Simulation summary

MgBeTe$_{2}$ (#122); HSE06; theoretical smallest direct band-gap energy E$_{g}$,dir: 2.90 eV; theoretical band gap including spin-orbit coupling: 2.61 eV
AlB2-type HfB2 (P6/mmm); r2SCAN; volume per atom: 9.9 Å3/atom [measured: volume 9.90 Å³/atom (diffraction)]
Cs2VF5 (P4/mmm); r2SCAN; volume per atom: 22.1 Å3/atom
CrGeO4 (I41md), temperature: 900; r2SCAN (remark: without scattering by electrons or spins); κ$_{L}$ along the highest-κ direction at 900 K (r2SCAN, BTE): 9.25 W m⁻¹ K⁻¹; isotopically pure average lattice thermal conductivity at 900 K (r2SCAN, BTE): 7.93 W m⁻¹ K⁻¹; κ$_{lat}$ along the a axis at 900 K from the phonon Boltzmann equation in r2SCAN: 7.20 W m⁻¹ K⁻¹; κ$_{L}$ along b at 900 K (r2SCAN, phonon BTE): 7.20 W m⁻¹ K⁻¹; lattice thermal conductivity κ$_{L}$ in the c direction at 900 K from the phonon BTE with the r2SCAN functional: 9.25 W m⁻¹ K⁻¹
La4BiTe7 (P-42m), (001) surface; r²SCAN+rVV10; surface energy: 0.52 J/m^2
Cu2HgSnSe3S (Cm); r²SCAN+rVV10; phonon mean-free-path at a normalised accumulated thermal conductivity of 0.5 at room temperature (Peierls–Boltzmann equation, r²SCAN): 53.2 nm; four-phonon contribution to the total scattering rate of heat-carrying phonons at room temperature (BTE, r2SCAN): 27.5 %
Sr$_{6}$CaSn(BO$_{3}$)$_{6}$ (10-11) (#148); r2SCAN; surface energy: 1.05 J/m^2
Mn$_{2}$FeAl$_{4}$ (#12); r2SCAN; K$_{0}$: 114 GPa
In$_{5}$P$_{3}$S$_{3}$ (#25); perturbation theory (r²SCAN); electronic contribution to the dielectric constant as entered in AMSET: 7.2
Sr2PrSbO6 (P21/c); Meep, on r²SCAN with the gap of HSE06; wire-grid extinction ratio (ER) at λ = 193 nm: 8.6 dB; wire grid polarizer transmission (193 nm): 52 %
Th6MnHg2 (P-62m), (21-30) surface; r2SCAN; surface energy: 1.05 J/m^2
BeGeAsP (#9); phonons at Γ and the response to a field (r²SCAN); ε$_{s}$ (AMSET input): 11.5; effective polar optical phonon energy ħω_po: 41 meV